Simulation summary

ZrTa2SnSe8 in P2/m was studied in r²SCAN+rVV10, where its lattice constant a equals 8.931 Å, its lattice constant b equals 3.660 Å, its lattice constant c equals 9.090 Å, its density equals 6.744 g/cm³, its mean distance to the nearest neighbour equals 2.609 Å and its β of the conventional cell equals 93.95 °.
Ga2B3N5 in Cm (biaxially strained by +0.75% in the (010) plane) was studied in DFT-HSE06, where its lattice constant a equals 9.225 Å, its lattice constant b equals 2.758 Å, its lattice constant c equals 6.976 Å, its density equals 5.111 g/cm³, its mean distance to the nearest neighbour equals 1.642 Å and its shortest distance from N to its first shell of neighbours equals 1.549 Å.
Within DFT-PBEsol, MnCo in Cmmm (remark: not the ground state; doubtful) is found to have a lattice constant a of 3.486 Å, a lattice constant b of 10.47 Å, a lattice constant c of 3.429 Å, a density of 9.069 g/cm³ and a mean distance to the nearest neighbour of 2.424 Å.
CuSi in Immm was studied in DFT-r2SCAN, where its lattice constant a equals 2.508 Å, its lattice constant b equals 3.646 Å, its lattice constant c equals 12.10 Å, its density equals 5.503 g/cm³, its mean distance to the nearest neighbour equals 2.416 Å and its shortest distance from Cu to another atom equals 2.427 Å.
Within rev-vdW-DF2, Sb2Se2S in R3m is found to have a lattice constant a of 4.011 Å, a lattice constant c of 28.11 Å, a density of 5.515 g/cm³ and a mean distance to the nearest neighbour of 2.803 Å.
Within rev-vdW-DF2, SeOI2 in P2_1/c (at 1 GPa) is found to have a lattice constant a of 9.267 Å, a lattice constant b of 6.209 Å, a lattice constant c of 8.005 Å, a density of 5.106 g/cm³, a mean distance to the nearest neighbour of 2.182 Å and a mean distance from the Se site to its first shell of neighbours of 1.666 Å.
Within DFT-r2SCAN, V2WSiGe5 in P1 (-1.2% uniaxial strain parallel to [010]) is found to have a lattice constant a of 4.762 Å, a lattice constant b of 4.715 Å, a lattice constant c of 6.560 Å, a density of 8.774 g/cm³, a mean distance to the nearest neighbour of 2.546 Å and a shortest distance from V to its first shell of neighbours of 2.538 Å.
Within HSE06+D3, carbon ditelluride (CTe2) in Pnma (remark: doubtful: two programs disagree under rVV10) is found to have a lattice constant a of 9.362 Å.
Hf11Ru in Immm was studied in DFT-r2SCAN, where its lattice constant a equals 4.776 Å, its lattice constant b equals 7.398 Å, its lattice constant c equals 14.46 Å, its density equals 13.42 g/cm³, its mean distance to the nearest neighbour equals 2.854 Å and its shortest distance from Ru to its first shell of neighbours equals 2.674 Å.
Within DFT-r2SCAN, TaMoAuAl5 in Pmm2 (biaxially strained by -0.5% in the (100) plane) is found to have a lattice constant a of 3.741 Å, a lattice constant b of 3.791 Å, a lattice constant c of 8.711 Å, a density of 8.183 g/cm³, a mean distance to the nearest neighbour of 2.667 Å and a shortest distance from Al to its first shell of neighbours of 2.663 Å.
Within DFT-r2SCAN, PbNb6S16 in Amm2 (at 2 GPa) is found to have a lattice constant a of 4.674 Å, a lattice constant b of 12.66 Å, a lattice constant c of 17.19 Å, a density of 4.171 g/cm³, a mean distance to the nearest neighbour of 2.382 Å and a shortest distance from Pb to its first shell of neighbours of 2.959 Å.
antimony selenoiodide (SbSeI) in Pnma (biaxially strained by +0.75% in the (001) plane) was studied in r²SCAN+D3(BJ), where its lattice constant a equals 8.902 Å, its lattice constant b equals 4.170 Å, its lattice constant c equals 10.46 Å, its density equals 5.606 g/cm³, its mean distance to the nearest neighbour equals 2.790 Å and its shortest distance from Se to its first shell of neighbours equals 2.617 Å. In the lab, SbSeI (Pnma) shows a = 8.708, b = 4.131, c = 10.422 Å (on the paper's own axes). In the lab, unstrained SbSeI (Pnma) shows a density of 5.88 g/cm³ (298 K, X-ray).